Task: estimate the B3LYP result for In2NP (space group P3m1) (remark: doubtful: the k-mesh, or the interpolation on it, may be too coarse).
Answer: theoretical direct band gap 0.457 eV

Q: What does GW (G0W0 from PBE) give for ordered GaTe0.25Se0.75 (space group No. 156) (biaxially strained by -3% in the (0001) plane)?
A: The theoretical direct band gap is 1.575 eV.

Q: What does HSE06@PBE give for Zn3SSe2 (space group No. 44)?
A: The theoretical direct band gap is 2.355 eV.

Task: estimate the PBE+D3(BJ) result for In2Ga2SSe3 (space group No. 156) (biaxially strained by -1% in the (0001) plane).
Answer: theoretical direct band gap 0.721 eV

Experimentally, SiO2 (P42/mnm) has an optical gap of 8.75 eV (single crystal, 290 K, optical absorption threshold).
Task: estimate the revPBE result for alpha-quartz silicon(IV) oxide.
Answer: theoretical direct band gap 6.057 eV

Experiment gives unstrained InGaZnO4 (R-3m) a band gap of 3.5 eV (single crystal).
Q: What does PBEsol give for InGaZnO4 (space group R3m) (-1.5% uniaxial strain along [0001])?
A: The theoretical direct band gap is 1.199 eV.

Q: What does rev-vdW-DF2 give for GaB3N2P2 (space group No. 156) (remark: doubtful: the gap is so narrow that the bands may be crossed or inverted)?
A: The theoretical direct band gap is 0.113 eV.

Q: What does HSE06@PBE give for Ag2TaNbO6 (space group No. 146) (in the Na2TaNbO6 lattice)?
A: The theoretical direct band gap is 3.742 eV.

When Nb2O5 (orthorhombic, Pbam) is measured, the band gap is 3.5 eV.
Q: What does PBE0@PBE give for Nb2O5 (space group P21/m)?
A: The theoretical direct band gap is 5.493 eV.

Task: estimate the HSE06 result for 3R-MoS2 (space group R3m) (+2.4% uniaxial strain along [11-20]).
Answer: theoretical direct band gap 2.120 eV

Q: What does B3LYP give for ordered Cd0.5Hg0.5S (space group No. 156)?
A: The theoretical direct band gap is 1.356 eV.

Task: estimate the PBE0 result for ordered Hg0.5Zn0.5Se (space group No. 156).
Answer: theoretical direct band gap 1.039 eV